| compound | space group | case | method | remark | result | lab value |
|---|---|---|---|---|---|---|
| B3 AlP | - | (110) surface plane, t_film = 13.6 Å | DFT (PBE) | - | ionization potential (IP) 5.71 eV | - |
| Sn5SiGe6 | P31m | - | PET-OMAD-S (machine-learned potential) | - | G_H 26.19 GPa; polycrystalline Young's modulus (Hill) 67.34 GPa; highest zone-center phonon frequency of the computed cell 354.2 cm-1; mixing enthalpy with respect to P63mc SiGe and P63mc SnGe 7.262 meV per atom; ν_VRH 0.285; empirical Vickers hardness estimate 3.955 GPa | - |
| ordered Si0.375Ge0.625 | No. 215 | neutral v_Si center, 32-site supercell, μ_Ge at the Ge-rich limit | PET-MAD-S 1.6 (machine-learned potential) | - | defect formation enthalpy ΔH_f 2.81 eV | - |
| GeSiO4 | Cmmm | (100) surface, 6.1 Å film | TPSS | - | ionization potential (IP) 8.25 eV | - |
| wakefieldite (O4VY) | - | neutral Va_V center, 36-atom supercell, referenced to the pure elements | DFT (r2SCAN) | - | defect formation enthalpy ΔH_f 13.35 eV | - |
| Ga2TeSe | P63mc | sheet, 2 layers | optB88-vdW | doubtful | ionization potential (IP) 5.01 eV | - |
| Cs2I3Rb | No. 139 | (110) surface plane, t_film = 15.1 Å | PBE+D3 | - | electron affinity χ 1.43 eV | - |
| diamond cubic Si | No. 227 | (001) surface plane, 13.7 Å film with H-terminated surfaces | WC | - | calculated band-gap energy 0.94 eV | bulk Si (diamond cubic, Fd-3m): band gap = 1.1 eV |
| ClINi | No. 160 | 2D sheet, number of layers: 1 | revPBE | doubtful | ionization potential (IP) 4.78 eV | - |
| NbS8W3 | No. 187 | P_S center (site 3 of 4), 1 of 24 replaced | DFT-LDA | doubtful | density of states within about 0.4 eV of the Fermi energy 0.263 states/eV per atom | - |
| AuCu3Sn4 | No. 164 | - | DFT (PBEsol) | - | density of states within about 0.4 eV of the Fermi energy 0.312 states/eV per atom | - |
| wurtzite CdTe | P63mc | (11-20) surface, 13.8 Å film | HSE06@PBE | - | ionization potential (IP) 5.74 eV | CdTe (F-43m): ionisation energy = 5.8 eV |